First-principles data

We ran PBEsol on intermetallic TiRuIrAl [F-43m, no. 216] and found that its B_0 is 247 GPa.

We ran HSE06 on ordered CdS0.4Se0.4Te0.2 [R3m, no. 160] and found that its mean atomic volume is 28.7 Å^3/atom.

When K2Lu4TaNbO12 [Cm] is calculated with PBEsol (remark: doubtful), the orientationally averaged effective hole mass (harmonic average) is 1.921 m_e.

When ordered CuGa0.5Al0.5S1.5Se0.5 [P1, no. 1] is calculated with PET-MAD-S 1.6 (machine-learned potential), the mean atomic volume is 19.2 Å^3/atom.

When L12 Pt3Sn [Pm-3m] (-1% biaxial strain in the (001) plane) is calculated with rev-vdW-DF2 (remark: without LO-TO splitting), the highest phonon wavenumber at q = 0 (without LO–TO splitting) is 172 cm⁻¹.

When CaC2N2Se2 [C2/c, no. 15] (+1.2% [010] uniaxial strain) is calculated with r2SCAN0, the calculated E_g^dir is 5.160 eV.

We ran r²SCAN on MoNiSi2 [P4/nmm] and found that its crystal density is 6.770 g/cm³, its mean nearest-neighbour (NN) spacing is 2.391 Å, its unit cell dimension a is 3.481 Å, its c lattice constant is 8.536 Å and its mean bond length between the Mo site and its 12 nearest neighbours is 2.718 Å.

We ran HSE06 on intermetallic SrHg2Al2 [I4/mmm, no. 139] and found that its B_0 is 58 GPa.

When intermetallic Co2Ga3 [P-3m1, no. 164] is calculated with PBEsol, the mean atomic volume is 13.3 Å^3/atom.

We ran optB88-vdW on trigonal Se [P3121] (+1.5% uniaxial strain along [1-100], other dimensions held) (remark: doubtful: it relaxed to a cell whose proportions differ from the given one's by over 8%) and found that its energy relative to the unstrained structure is 0.478 meV atom⁻¹ and its applied uniaxial stress (σ > 0 for tension) is 0.371 GPa.

When CaO2 [C2/c] is calculated with BLYP+D3(BJ), the ω_max(Γ) of the simulation cell is 814.9 cm⁻¹.

When intermetallic NiZnAl4 [I41/amd, no. 141] is calculated with r²SCAN, the ρ_ab (phonon-limited, 300 K) is 6.855 μΩ cm, the 300 K lattice-scattering resistivity along c is 6.007 μΩ cm, the electron-phonon interaction constant lambda is 0.317 and the electronic mean free path at T = 300 K is 17.17 nm.

We ran vdW-DF3-opt1 on ZnCN2 (zinc carbodiimide) [R-3m, no. 166] and found that its average electron effective mass is 0.67 m_e.

When the lanthanum zinc aluminum silicide La3ZnAl3Si2 [P-62m, no. 189] is calculated with PET-OMat-S (machine-learned potential), the G_VRH is 34.49 GPa, the Young's modulus (Voigt–Reuss–Hill average) is 88.42 GPa, the elastic modulus C11 is 94.07 GPa, the elastic modulus C12 is 43.08 GPa, the elastic modulus C13 is 56.82 GPa and the elastic modulus C33 is 114.5 GPa.

We ran PBEsol on TlHF2 [R-3m, no. 166] and found that its B_0 is 24 GPa.

We ran BEEF-vdW on intermetallic TiIr3 [Pm-3m, no. 221] (fixed TiNi3 cell) (remark: without LO-TO splitting) and found that its highest phonon wavenumber at q = 0 (without LO–TO splitting) is 342 cm⁻¹.

We ran SCAN on Ba4SSe3 [P4/mmm] (remark: doubtful: it includes the strain energy of another functional's geometry) and found that its E_f is -2.37 eV/atom.

We ran PET-OMat-S (machine-learned potential) on intermetallic Mg2Rh3In [Cmmm, no. 65] and found that its E_f is -0.49 eV/atom.

We ran HSEsol on intermetallic CoPt8 [I4/mmm, no. 139] (pressure: 10 GPa) and found that its mean atomic volume is 14.1 Å^3/atom.

When BaSrGa2Sn2 [P4mm] is calculated with HISS, the calculated energy gap is 0.00 eV.

When cubic spinel zinc orthogermanate [Fd-3m, no. 227] is calculated with WC, the mean atomic volume is 10.4 Å^3/atom. In the lab, Zn2GeO4 (R-3) shows a volume of 13.41 Å³/atom (diffraction).

We ran r²SCAN on NaSe (disodium diselenide) [P-62m, no. 189] and found that its mean atomic volume is 25.1 Å^3/atom.

When HfZrRh2As2 [P-4m2] is calculated with PBEsol, the mean atomic volume is 18.2 Å^3/atom.

We ran HSE06 on ordered In0.2Al0.8Sb0.2As0.8 [R3m, no. 160] ((11-20)-plane biaxial strain: -0.5%) and found that its lowest Γ-point phonon frequency excluding acoustic modes (imaginary reported as negative) is 40.12 cm⁻¹.